DFT results

[HSE03] lutetium trichloride (P6₃/m): theoretical bandgap = 4.93 eV
[DFT (PBE)] Hg₂SSe (P3m1), (0001)-plane biaxial strain: +1.2%: perpendicular strain ε⊥ along the (0001) normal = -0.953 %
[DFT (PBE)] CoAg₃ (Pmm2): theoretical bandgap = 0.00 eV
[DFT (PBE)] Cu₆InBi (Pmm2), (001)-plane biaxial strain: +1.5%: theoretical bandgap = 0.00 eV
[GFN1-xTB (tight binding)] Ga₂Al₂NP₃ (Pm): compression modulus = 74 GPa
[HSEsol] Ge₂Bi₄Se₃Te₅ (R3m) (remark: doubtful: the step to a band edge, which was taken from another method's bands, may not hold here): theoretical minimum vertical band gap = 0.220 eV
[DFT-LDA] Mo₂S₃Se, nanosheet: average nearest-neighbor distance ⟨dNN⟩ = 2.399 angstrom, vertical distance between the top and bottom atoms = 3.263 angstrom, cell parameter a = 3.154 angstrom, lattice parameter b = 5.457 angstrom, mean Mo-site bond distance (CN = 6) = 2.412 angstrom
[MACE-MPA-0 (machine-learned potential)] cubic barium zirconium oxide, (001)-plane biaxial strain: +3%: volume per atom = 16.1 Å³ per atom [expt.: unstrained BaZrO3 (Pm-3m): volume = 14.73 Å³/atom (diffraction)]
[DFT (PBEsol)] ZnBi (Pbca): distance from bismuth to the furthest atom in its first coordination sphere = 3.013 angstrom
[DFT (PBE)] Pd₂PtCo₃O₆ (C2/m): volume per atom = 10.5 Å³ per atom
[AM05] Re₂MoO₉ (P3̄m1): volume per atom = 13.4 Å³ per atom
[PET-MAD-S 1.6 (machine-learned potential)] Cu₃F₂Br₄ (I4/mmm): G_VRH = 15.26 GPa, VRH Young's modulus = 40.36 GPa, elastic constant C11 = 55.36 GPa, elastic constant C12 = 20.04 GPa, elastic constant C13 = 19.88 GPa, elastic constant C33 = 134.1 GPa